Calculated properties

- Ti5Ru3 (Im-3m): PET-OMat-S (machine-learned potential) compression modulus 170 GPa
- omega-phase titanium, -0.5% [0001] uniaxial strain: PET-OMat-S (machine-learned potential) cell volume per atom 17 Å³/atom; vs measured: unstrained Ti (P63/mmc): volume 17.66 Å³/atom (diffraction)
- Y2SnTe4 (P1, triclinic), Cm configuration: PBE0 (remark: doubtful: it includes the strain energy of another functional's geometry) ΔE relative to the C2/m configuration 2.714 meV per atom
- Mn2Co2Al7 (C2/m, monoclinic), -1% biaxial strain parallel to (001): MACE-MPA-0 (machine-learned potential) elastic strain energy 1.829 meV per atom, average in-plane normal stress (+ tensile, − compressive) -2.236 GPa
- ordered In0.625Ga0.375Bi (C2/m, monoclinic): hybrid DFT (HSE06) cell volume per atom 29 Å³/atom
- Li3TaNb2Co3Al3 (Imm2), Imm2 order with 33% unlike pairs: DFT (r2SCAN) calculated bandgap energy 0.0 eV
- Au3PSSe3 (Cm): TASK electron effective mass 0.20 m0
- Sn2CdO2I2 (C2/m, monoclinic): vdW-DF-cx calculated bandgap energy 1.5 eV